r2SCAN+U gives MnTaO3F (#31) a calculated band gap of 2.30 eV.
HSE06 predicts that BaAuBO3 (P21/m) has a calculated band gap of 2.10 eV.
HSE06 gives NbSBr (#160) a calculated band gap of 1.13 eV.
r2SCAN+U gives VCO3 (R-3c) a calculated band gap of 2.42 eV.
r2SCAN predicts that LaRuGeH (#129) has a calculated band gap of 0.00 eV.
r2SCAN+U predicts that the iron iridium oxide FeIrO4 (#109) has a calculated band gap of 0.00 eV.
HSE06 gives Ba2OCl2 (#72) a calculated band gap of 4.62 eV.
In experiments on V2O3 (C2/c), the band gap is 0.6 eV (at an unstated temperature). PBE gives corundum-type V2O3 (R-3c) a calculated band gap of 0.00 eV.
Measurements on La2O3 (P-3m1) find a band gap of 6.0 eV. HSE06 predicts that lanthanum oxide (#62) has a calculated band gap of 3.80 eV.
QSGW predicts that antifluorite potassium oxide has a calculated band gap of 5.64 eV.
PBE gives the sodium manganese ruthenium phosphide NaMn3Ru3P4 (#187) a calculated band gap of 0.00 eV.
HSEsol predicts that the rubidium actinium bromide Rb2AcBr5 (#62) has a calculated band gap of 5.56 eV.
r2SCANh gives the yttrium molybdenum oxide YMoO4 (#2) a calculated band gap of 1.76 eV.
an optimally tuned hybrid with spin-orbit coupling gives rhombohedral CsGeBr3 (R3m) a calculated band gap of 2.11 eV.
HSE06 predicts that coesite-type beryllium fluoride (#15) has a calculated band gap of 10.81 eV.
PBE predicts that intermetallic Li2YGa (#51) has a calculated band gap of 0.00 eV.
r2SCAN predicts that intermetallic Sc3In5Sn4 (#47) has a calculated band gap of 0.00 eV.
DD-r2SCANH predicts that KMgPO4·H2O (#31) has a calculated band gap of 9.58 eV.
In the lab, Bi2Ge3Te6 (R-3m) shows a band gap of 0.24 eV (0 K, intrinsic conductivity against temperature). GW (G0W0 from r2SCAN) gives Bi2Ge3Te6 (#160) (start: r²SCAN) a calculated band gap of 0.51 eV.
HSE06 predicts that Mg2Hg2SF6 (#227) has a calculated band gap of 4.32 eV.
DD-r2SCANH with spin-orbit coupling predicts that the magnesium cadmium sulfide Mg4CdS5 (#139) has a calculated band gap of 2.91 eV.
r2SCAN+rVV10 gives the hafnium vanadium fluoride HfVF6 (#225) a calculated band gap of 2.29 eV.
Experiment gives LiCuS (phase not stated) an optical gap of 2.5 eV (forbidden direct transition assumed, sputtered film, optical transmission and reflection). HSEsol predicts that the lithium copper sulfide LiCuS (#72) has a calculated band gap of 2.52 eV.
r2SCAN+rVV10 predicts that Ba2PtTe (Fm-3m) has a calculated band gap of 1.35 eV.
GW (G0W0 from r2SCAN) gives BaP2N4 (#182) (start: r²SCAN) a calculated band gap of 4.57 eV.
PBE predicts that the chromium ruthenium oxide Cr2RuO6 (#136) has a calculated band gap of 0.00 eV.
r2SCAN+rVV10 gives RbFeAs (P4/nmm) a calculated band gap of 0.57 eV.
HSEsol gives the magnesium indium gallium telluride MgInGaTe4 (#156) a calculated band gap of 0.59 eV.
HSE06 gives the sodium indium bromide NaIn4Br5 (#38) a calculated band gap of 1.91 eV.
HSE06 gives Ca2PbF6 (P-62m) a calculated band gap of 6.33 eV.
r2SCAN+rVV10 gives MnNi6Ge (Fm-3m) a calculated band gap of 0.00 eV.
HSE06 predicts that Al2TaO5F (#31) has a calculated band gap of 4.89 eV.